Computed values

Calculations on the (110) surface of NiCoAl (space group F-43m) (9.7 Å film) with revPBE yield a DOS within ~0.2 eV of E_F of 1.357 states/eV per atom, a spin polarisation near the Fermi level of -68.80 % and a maximum spin magnetic moment on a single atom of 1.367 μB.
With LDA, we obtain for the neutral V(N) defect in N1 Zr1 (space group I4/mmm) (32-atom supercell at -0.75% (001) epitaxial strain) a DOS within ~0.4 eV of E_F of 0.352 states/eV per atom.
Calculations on HfTa2W3C6 (space group Pm) with SCAN yield a DOS within ~0.4 eV of E_F of 0.342 states/eV per atom.
With HSE06@PBE, we obtain for ordered Mg0.5Hg0.5In2S4 (space group F-43m) a calculated widest gap in the density of states around E_F of 1.882 eV and a calculated energy separation between the highest filled and lowest empty states of 1.882 eV.
With WC, we obtain for B substituting for Si (next to 4 N) in La2Si3N4O3 (space group P-421m) (16.7% B) a net spin magnetic moment per cell of 0.944 μB and a maximum spin magnetic moment on a single atom of 0.121 μB.
With HSE06, we obtain for a (100) slab of O4 Si1 Ti1 (space group Cmmm) (9.4 Å thin film) a calculated minimum direct band gap of 2.094 eV.
With r²SCAN, we obtain for a (11-20) slab of Al3 As2 Sb1 (space group P3m1) (10.3 Å thin film) a VBM depth below vacuum of 5.28 eV.
With LDA, we obtain for a two-dimensional structure of ordered GeTe0.5Se0.5 (space group Pmc2_1) (1-layer) (remark: doubtful: it includes the strain energy of another functional's geometry) a formation energy per atom of 0.00 eV atom⁻¹.
Calculations on the Se(N) defect (site 1 of 4) in alpha-Si3N4 (space group P31c) (1 of 16 replaced) with PBE+D3(BJ) (remark: doubtful: it includes the strain energy of another functional's geometry) yield a substitution energy E_sub of 6.34 eV.
Calculations on N4 Nb1 Ta2 V1 (space group Amm2) with r²SCAN yield an average distance between V and its 6 nearest neighbours of 2.168 angstrom.
Calculations on a (110) slab of ordered Hf0.8Ti0.2N (space group I4/mmm) (4.5 Å thin film) with PBEsol yield a mean NN distance of 2.167 angstrom, a slab thickness d between the centres of the outermost atoms of 2.354 angstrom and a shortest interatomic contact of 2.111 angstrom.
With PBEsol, we obtain for a (001) slab of As4 Fe1 (space group C2/c) (14.8 Å thin film) (remark: doubtful) a calculated energy gap of 0.00 eV.
With PBEsol, we obtain for the (010) surface of SnGe2Te3 (space group Cm) (4.2 Å film) a VBM depth below vacuum of 4.42 eV.
Calculations on the neutral Cu(i) defect in Al1 As2 Ga2 P1 (space group P3m1) (24-atom simulation cell, with respect to the elemental phases) with PBE+D3 (remark: doubtful: it includes the strain energy of another functional's geometry) yield an energy of formation of 2.03 eV.
Calculations on the (001) surface of rock-salt TiC (space group Fm-3m) (8.6 Å film) with PBEsol yield a mean NN distance of 2.105 angstrom, a slab thickness d between the centres of the outermost atoms of 6.509 angstrom and a shortest interatomic contact of 2.069 angstrom.
Calculations on the neutral S(Se) defect in Mo1 S2 Se2 Ti1 (space group P-6m2) (24-atom simulation cell, with respect to the elemental phases) with r2SCAN+D3(BJ) yield an energy of formation of -0.41 eV.
With PBEsol, we obtain for the Al(Pb) defect in ordered PbS0.5Se0.5 (space group R-3m) (1 of 14 replaced) (remark: doubtful) a substitution energy E_sub of -0.45 eV.
With PBE, we obtain for a (110) slab of ordered Rb0.5K0.5Cl (space group P4/mmm) (19.7 Å thin film) a VBM depth below vacuum of 6.06 eV.
Calculations on a neutral Se vacancy in BiSbSeTe2 (space group P-1) (30-atom cell, from the pure elements) with PBE+D3(BJ) yield an energy of formation of 2.04 eV.
Calculations on the (010) surface of TiIrO4 (space group Cmmm) (9.7 Å film) with PBEsol yield a specific surface energy of 1.01 J/m^2.
With PBEsol, we obtain for the Y(Hf) defect in tetragonal HfO2 (+0.75% (001) epitaxial strain, dopant fraction 1/8) (remark: doubtful: it includes the strain energy of another functional's geometry) a substitution energy E_sub of 2.03 eV.
With PBE, we obtain for the Si(Al) defect (site 2 of 2) in Al2 In1 P3 (space group P3m1) (1 of 8 replaced) (remark: doubtful: the moment doesn't fit the electron count, so bands are partly filled on this k-mesh) a net spin magnetic moment per cell of 0.553 μB and a maximum spin magnetic moment on a single atom of 0.067 μB.
Measurements on undoped Al2O3 (α, R-3c) find a band gap of 8.8 eV (direct). With r²SCAN, we obtain for the neutral V(Al) defect in corundum (Al2O3) (40-atom simulation cell) a calculated widest gap in the density of states around E_F of 6.022 eV and a calculated energy separation between the highest filled and lowest empty states of 0.000 eV.
With PBEsol, we obtain for a (110) slab of behierite (BTaO4) (4.4 Å thin film) a calculated energy gap of 2.95 eV.
Calculations on the Mn(Na) defect in Mo1 Na2 O4 (space group I4_1/amd) (1 of 8 replaced) with r²SCAN yield a unit cell dimension a of 6.368 angstrom, a c of 8.920 angstrom, an average distance from the impurity site to the 6 nearest atoms of 2.177 angstrom and a relative change in mean atomic volume of -2.545 %.
With LDA, we obtain for ordered PbS0.8Se0.2 (space group R-3m) (remark: doubtful: it includes the strain energy of another functional's geometry) a formation energy per atom of -0.69 eV atom⁻¹.
Calculations on P substituting for Se (site 2 of 5) in Ta2W2Se5Te3 (space group P3m1) (1 in 15) with PBE+D3(BJ) yield a substitution energy E_sub of 1.38 eV.
With PBE, we obtain for La4 N1 P3 (space group Pm-3m) a formation energy per atom of -1.35 eV atom⁻¹.
Measurements on undoped GaP0.5As0.5 (alloy, F-43m) find a band gap of 2.0 eV (300 K). With WC, we obtain for the neutral P(Ga) defect (next to 1 As and 3 P) in CuPt-ordered GaP0.5As0.5 (space group R3m) (28-atom simulation cell) a calculated widest gap in the density of states around E_F of 0.358 eV and a calculated energy separation between the highest filled and lowest empty states of 0.358 eV.
With PBEsol, we obtain for Ga1 Zn2 Zr1 (space group P4/mmm) a DOS within ~0.4 eV of E_F of 0.327 states/eV per atom.
With RPBE, we obtain for a (110) slab of Hf1 N3 Nb1 Ti1 (space group I4mm) (4.4 Å thin film) a work function of 2.05 eV.
When SnSe2 (P-3m1) is measured, the electron affinity is 5.18 eV (n-type). With HSE06@PBE, we obtain for a two-dimensional structure of 1T-SnSe2 (space group P-3m1) (number of layers: 2) an electron affinity of 5.15 eV.